First-principles data

Formula  Symmetry  Case  Functional  Remark  Result  experimental value
Y2GaAs3  #63  at 6 GPa  LDA  -  density of states within about 0.4 eV of the Fermi level 0.235 states/eV per atom  -
PtNi2  Cmcm  -  PBE  -  density of states within about 0.4 eV of the Fermi level 1.422 states/eV per atom; spin polarisation near the Fermi level -46.59 %; largest spin moment on one atom 0.721 μB  -
Zr4As5P3  Pm  +2.25% shear strain between [010] and [100]  LDA  -  density of states within about 0.4 eV of the Fermi level 0.190 states/eV per atom; energy relative to the unstrained cell 3.379 meV/atom; shear stress 2.716 GPa  -
TaW3Si8  #10  -  LDA  -  density of states within about 0.4 eV of the Fermi level 0.227 states/eV per atom  -
Ge2Si5C5  #8  +3.38% shear strain between [010] and [100]  r2SCAN+D3(BJ)  -  density of states within about 0.4 eV of the Fermi level 0.121 states/eV per atom; energy relative to the unstrained cell 0.287 meV/atom; shear stress 0.141 GPa  -
TiMo2ReS8  P3m1  +3% biaxial strain in the (0001) plane  WC  doubtful  density of states within about 0.4 eV of the Fermi level 0.292 states/eV per atom  -
ordered Ta0.5Nb0.5MoC  #156  P3m1 order with 30% unlike pairs  AM05  -  density of states within about 0.4 eV of the Fermi level 0.377 states/eV per atom  -
C14 Mn2Zr  #194  -  PBEsol  -  density of states within about 0.4 eV of the Fermi level 1.272 states/eV per atom; spin polarisation near the Fermi level 13.64 %; largest spin moment on one atom 0.866 μB  -
ordered Nb0.5Ta0.5MoS4  #44  -  GFN1-xTB (tight binding)  -  density of states within about 0.4 eV of the Fermi level 0.419 states/eV per atom  -
In3Ag2Au3Pd4  #164  at 12 GPa  vdW-DF-cx  -  density of states within about 0.4 eV of the Fermi level 0.314 states/eV per atom  -
ordered W0.75Mo0.25Si2  #12  -  PBE  -  density of states within about 0.4 eV of the Fermi level 0.129 states/eV per atom  -
WVNbSe8  #8  -  r2SCAN  -  density of states within about 0.4 eV of the Fermi level 0.285 states/eV per atom  -
ordered Hf0.25Zr0.25Ti0.5N  #67  -  LAK  -  density of states within about 0.4 eV of the Fermi level 0.378 states/eV per atom  -
L10 FePt  -  -4.5% biaxial strain in the (110) plane  PBEsol  not the ground state  density of states within about 0.4 eV of the Fermi level 1.074 states/eV per atom; largest spin moment on one atom 2.741 μB; energy relative to the unstrained cell 62.16 meV/atom; mean in-plane stress, positive in tension -18.17 GPa  FePt (P4/mmm): ordered moment = 2.8 μB (for Fe, by neutron diffraction, on a bulk sample)
W3ReS6Se2  P3m1  -  vdW-DF  -  density of states within about 0.4 eV of the Fermi level 0.228 states/eV per atom  -
Al4Cu3Ti7  #99  -3% biaxial strain in the (001) plane  PBE  -  density of states within about 0.4 eV of the Fermi level 0.956 states/eV per atom; energy relative to the unstrained cell 13.53 meV/atom; mean in-plane stress, positive in tension -4.822 GPa  -
Sn2Fe6Zr3C  #164  -  revPBE  -  density of states within about 0.4 eV of the Fermi level 0.697 states/eV per atom  -
PdSe  #84  -1% uniaxial strain along [100]  PBEsol  -  density of states within about 0.4 eV of the Fermi level 0.221 states/eV per atom; energy relative to the unstrained cell 0.428 meV/atom; uniaxial stress, positive in tension -0.669 GPa  -
ThCr2Si2-type Co2LaP2  -  no spin  AM05  -  density of states within about 0.4 eV of the Fermi level 0.798 states/eV per atom; energy relative to the ferromagnetic start 1.59 meV per Co atom  -
Zn3Cu3OS5  #156  -  PBE+D3(BJ)  -  density of states within about 0.4 eV of the Fermi level 0.227 states/eV per atom  -
HfWGeSiO8  P-1  -  LDA  -  density of states within about 0.4 eV of the Fermi level 0.225 states/eV per atom  -
Hf3NbSe2Te6  #156  -  LDA  -  density of states within about 0.4 eV of the Fermi level 0.524 states/eV per atom  -
Au4Co4YLaAs4  #6  -  PBEsol  -  density of states within about 0.4 eV of the Fermi level 0.763 states/eV per atom; spin polarisation near the Fermi level -15.51 %; largest spin moment on one atom 0.499 μB  -
Ti8Si5Ge3  Pm  +3% uniaxial strain along [010]  LAK  -  density of states within about 0.4 eV of the Fermi level 0.603 states/eV per atom  -
ZnTe  #63  on the lattice of MnTe  PBE  doubtful  density of states within about 0.4 eV of the Fermi level 0.234 states/eV per atom  -
ordered Ta0.5Nb0.5WSe4  #25  -0.8% biaxial strain in the (010) plane  GFN1-xTB (tight binding)  -  density of states within about 0.4 eV of the Fermi level 0.483 states/eV per atom; energy relative to the unstrained cell 1.326 meV/atom; mean in-plane stress, positive in tension -1.359 GPa  -
Hf2Ti5N7  C2/m  C2/m order with 52% unlike pairs  r2SCAN+rVV10  -  density of states within about 0.4 eV of the Fermi level 0.412 states/eV per atom  -
Ba2Cu3O4Cl2  I4/mmm  -  LDA  -  density of states within about 0.4 eV of the Fermi level 0.286 states/eV per atom  -
GdFeO3-type RuSrO3  -  +1.2% biaxial strain in the (100) plane  r2SCAN  -  density of states within about 0.4 eV of the Fermi level 0.842 states/eV per atom; energy relative to the unstrained cell 2.445 meV/atom; mean in-plane stress, positive in tension 3.097 GPa  -
Mo3P  #121  -2.25% uniaxial strain along [001], other dimensions held  PBEsol  -  density of states within about 0.4 eV of the Fermi level 0.669 states/eV per atom; energy relative to the unstrained cell 10.75 meV/atom; uniaxial stress, positive in tension -11.01 GPa  -
Ga2InNi6Mn3  #164  +1.2% biaxial strain in the (0001) plane  PBE  -  density of states within about 0.4 eV of the Fermi level 0.692 states/eV per atom; spin polarisation near the Fermi level -28.85 %; largest spin moment on one atom 3.393 μB; energy relative to the unstrained cell 3.275 meV/atom; mean in-plane stress, positive in tension 3.433 GPa  -
WMoIrO9  P4mm  -  rSCAN  doubtful: the average over energy may be far from the value at the Fermi level itself, and can even change the other way  density of states within about 0.4 eV of the Fermi level 0.263 states/eV per atom  -